Calculated properties

## monoclinic barium yttrium tantalate (Ba2YTaO6) in C2/m, on the lattice of Ba2LaTaO6
HSE06 results
computed band-gap energy: 4.83 eV
measured: unstrained Ba2YTaO6 (Fm-3m): band gap 4.6 eV (powder, diffuse reflectance)

## hexagonal Mo2CSi in P6_3/mmc
HSE06 results
heat of formation: -0.11 eV per atom

## Hg6SeS5 in P1
MACE-MPA-0+D3(BJ) (machine-learned potential) results
G_Hill: 14.45 GPa
Young's modulus E in the Hill approximation: 36.52 GPa
ω_max(Γ) of the simulation cell: 326.7 1/cm
HgSe–HgS mixing energy (P3221 endmembers as reference): 1.879 meV/atom
Hill-averaged Poisson ratio: 0.264
aggregate compressional wave velocity VP: 2.345 km s⁻¹

## KGaSnS4 in I-4, -1.5% biaxial strain in the (001) plane
LDA results
E_strain: 1.636 meV/atom
mean in-plane stress (negative in compression): -0.661 GPa

## tetragonal Ag3Co in I4/mmm
HSE06 results
remark: not the ground state
cell volume per atom: 16.7 Å3/atom

## cubic BaCaGe2O6 in Fm-3m
PBEsol results
G_Hill: 122.4 GPa
Young's modulus E in the Hill approximation: 297.9 GPa
C11: 300.1 GPa
C12: 112.9 GPa
C44: 146.5 GPa
Hill-averaged Poisson ratio: 0.217

## triclinic In2AlGaS4 in P1, on the lattice of In2AlGaSe4
PBEsol results
lowest optical phonon frequency at Γ (imaginary shown as negative): 25.78 1/cm

## monoclinic Ba4SrAu2S7O in Cm, +1.5% biaxial strain in the (100) plane
HSE06 results
a-axis length: 12.73 Å
b-axis lattice constant: 9.796 Å
c-axis lattice parameter: 8.235 Å
density: 5.226 g/cm³
average nearest-neighbor distance: 2.495 Å
shortest center-to-vertex distance in the Ba coordination polyhedron: 2.518 Å

## orthorhombic CN in Pnnm, +2.4% biaxial strain in the (010) plane
MACE-MPA-0 (machine-learned potential) results
E_strain: 17.93 meV/atom
mean in-plane stress (negative in compression): 18.57 GPa

## HgGaBr in P3m1
vdW-DF-cx results
heat of formation: -0.41 eV per atom

## Ba4Sn2SeS7 in P1
PBEsol results
average electron effective mass: 0.45 m0

## orthorhombic Ti5NbC2N4 in Amm2
HSE06 results
computed band-gap energy: 0.00 eV

## Mg6Pd2Zn in P-3m1
r2SCAN results
heat of formation: -0.35 eV per atom

## rhombohedral Rb4MgP2 in R-3m
HSE06 results
heat of formation: -0.34 eV per atom

## tetragonal GaAl3As2Sb2 in P-4m2, on the lattice of GaAl3P2Sb2
r2SCAN results
computed Eg^dir: 1.231 eV

## tetragonal RbNaTl2Si2 in P4mm
PET-OMat-S (machine-learned potential) results
cell volume per atom: 31.2 Å3/atom

## trigonal Sc2GeSb2Te7 in P-3m1
r2SCAN results
computed band-gap energy: 0.34 eV

## RbKS6 in C2/m
PBEsol results
heat of formation: -0.40 eV per atom

## rhombohedral TlVF6 in R-3m, on the lattice of TlTaF6
HSE06 results
average nearest-neighbor distance: 1.944 Å
mean distance between the vanadium site and the 6 closest atoms: 1.772 Å

## Ga4P3As in R-3m
r2SCAN results
electronic DOS in a window of about ±0.2 eV centered on the Fermi energy: 0.449 states/eV per atom

## tiemannite (mercury selenide)
B1WC results
remark: doubtful: the run may have ended in a false, metastable or unconverged electronic or spin state
computed band-gap energy: 0.43 eV
measured: band gap 0.0 eV (zero-gap material)

## monoclinic AsNS2F6 in C2/m, at 0.5 GPa
r²SCAN+D3(BJ) results
a-axis length: 9.330 Å
b-axis lattice constant: 6.242 Å
c-axis lattice parameter: 5.164 Å
density: 2.949 g/cm³
average nearest-neighbor distance: 1.664 Å
shortest center-to-vertex distance in the As coordination polyhedron: 1.736 Å
measured: AsNS2F6 (C2/m): a = 9.554, b = 6.597, c = 5.302 Å (single crystal, 293 K, single-crystal X-ray diffraction, on the paper's own axes); AsNS2F6 (monoclinic, C2/m) at ambient pressure: density 2.66 g/cm³ (single crystal, 293 K, X-ray density, X-ray diffraction)

## monoclinic Ca2O2Cl3 in C2/m
r2SCAN results
heat of formation: -2.09 eV per atom

## tetragonal BaMgAg2Al in I-4m2
AM05 results
computed band-gap energy: 0.00 eV